First-principles data

Q: What does DFT (LDA) give for FeGa(110) surface in Pm-3m, cubic (10.2 Å film) (remark: doubtful)?
A: The E_vac − EF is 4.78 eV.

Q: What does DFT-PBE give for the (11-20) surface of AuAg3 in R-3m (4.4 Å film)?
A: The E_vac − EF is 4.52 eV.

Q: What does PBE+D3(BJ) give for an ultrathin sheet of tantalum nickel sulfide in Cmcm, orthorhombic (2 layers)?
A: The E_vac − EF is 5.49 eV.

Task: estimate the DFT-PBE result for the (010) surface of Y2Sc2AlPN4 in Imm2 (4.5 Å film).
Answer: E_vac − EF 2.68 eV

Task: estimate the DFT (LDA) result for a neutral missing Ga atom (v_Ga) in a sheet of gallium(II) telluride (under +2.4% of biaxial strain in its plane, 36-atom cell) (remark: doubtful).
Answer: E_vac − EF 5.41 eV

Q: What does DFT-r2SCAN give for L12 VIr3(111) surface (4.4 Å film)?
A: The E_vac − EF is 5.08 eV.

Task: estimate the DFT-r2SCAN result for TiRuO4(110) surface in I4_1md, tetragonal (9.3 Å film).
Answer: E_vac − EF 6.55 eV

Q: What does DFT-PBEsol give for a (0001) thin film of elemental silver (about 12 Å thick)?
A: The E_vac − EF is 4.56 eV.

Q: What does DFT-PBE give for a (11-20) film of Ni2AsI (about 8 Å thick (on the ordered crystal's own axes), with Br for the outermost I)?
A: The E_vac − EF is 5.19 eV.

Q: What does DFT-HSE06 give for hexagonal tungsten silicide(0001) surface in P6_422, hexagonal (11.1 Å film)?
A: The E_vac − EF is 4.40 eV.
Experiment gives WSi2 (I4/mmm) a work function of 4.7 eV (300 K).

Q: What does r²SCAN+rVV10 give for Zn incorporated on the Ga sublattice (Zn_Ga) in a sheet of GaAlO3 (1 in 7) (remark: doubtful)?
A: The E_vac − EF is 8.68 eV.

Task: estimate the DFT-PBEsol result for Fe2CoAl(110) surface in P4/mmm, tetragonal (5.8 Å film).
Answer: E_vac − EF 4.72 eV

Task: estimate the DFT-PBE result for CoCuSn(11-20) surface in P6_3/mmc, hexagonal (6.4 Å film).
Answer: E_vac − EF 4.43 eV

Q: What does DFT-PBEsol give for a (0001) film of ThCd3 (about 10 Å thick, with Ag for the outermost Cd)?
A: The E_vac − EF is 3.73 eV.

Q: What does DFT-PBE give for the (10-10) surface of ZrTiN2 in R-3m (4.5 Å film)?
A: The E_vac − EF is 3.92 eV.

Q: What does DFT-PBEsol give for a (101) thin film of titanium dihydride (about 8 Å thick)?
A: The E_vac − EF is 4.22 eV.

Task: estimate the DFT (LDA) result for PdPb2(101) surface in I4/mcm, tetragonal (4.4 Å film).
Answer: E_vac − EF 4.21 eV

Q: What does DFT-PBEsol give for NaSnS2(11-20) surface in R-3m, rhombohedral (3.8 Å film)?
A: The E_vac − EF is 4.34 eV.

Task: estimate the DFT-PBEsol result for the (0001) surface of RbSn3 in P63/mmc (8.1 Å film).
Answer: E_vac − EF 2.25 eV

Q: What does DFT-r2SCAN give for orthorhombic platinum monosilicide(001) surface (8.9 Å film)?
A: The E_vac − EF is 4.91 eV.
In experiments on PtSi (Pnma), the work function is 5.4 eV (300 K).

Q: What does DFT-r2SCAN give for B1 carborundum(001) surface (12.2 Å film)?
A: The E_vac − EF is 4.63 eV.
Experiment gives SiC (hexagonal (listed as wurtzite), P63mc) a work function of 4.4 eV.

Task: estimate the DFT-PBE result for a (100) thin film of manganese aluminum germanide (about 10 Å thick, with Fe for the outermost Mn).
Answer: E_vac − EF 4.51 eV

Task: estimate the DFT-PBEsol result for Nb2AsP(010) surface in Pc, monoclinic (9.6 Å film).
Answer: E_vac − EF 4.01 eV

Q: What does DFT-PBE give for a (100) thin film of Fe4Co (about 11 Å thick ({211} on the underlying cubic axes), with Mn for the outermost Fe)?
A: The E_vac − EF is 4.09 eV.

Q: What does DFT-PBE give for elemental iron(111) surface in Fm-3m, cubic (9.8 Å film) (remark: doubtful)?
A: The E_vac − EF is 5.14 eV.
As measured, Fe (Im-3m) has a work function of 4.81 eV ((111) face).

Q: What does DFT-r2SCAN give for TiIrSi2(110) surface in Pmc2_1, orthorhombic (8.9 Å film)?
A: The E_vac − EF is 4.74 eV.

Q: What does DFT (LDA) give for NaCl-type scandium monophosphide(001) surface (10.6 Å film)?
A: The E_vac − EF is 4.65 eV.

Task: estimate the SCAN result for an ultrathin sheet of hafnium(IV) telluride in P-3m1, trigonal (1 layer).
Answer: E_vac − EF 4.79 eV

Q: What does DFT-PBE give for HfTiC2(110) surface in P4/mmm, tetragonal (4.5 Å film)?
A: The E_vac − EF is 3.45 eV.

Task: estimate the DFT-r2SCAN result for a (001) thin film of CoNiGeSi (about 9 Å thick (on the ordered crystal's own axes), with Ru for the outermost Co).
Answer: E_vac − EF 4.52 eV

Task: estimate the DFT-r2SCAN result for Sr2Pt2Cd(100) surface in Immm, orthorhombic (4.5 Å film).
Answer: E_vac − EF 2.98 eV

Q: What does DFT-PBE give for a (101) thin film of MoCo (about 8 Å thick ({111} on the underlying cubic axes), with Ir for the outermost Co)?
A: The E_vac − EF is 5.17 eV.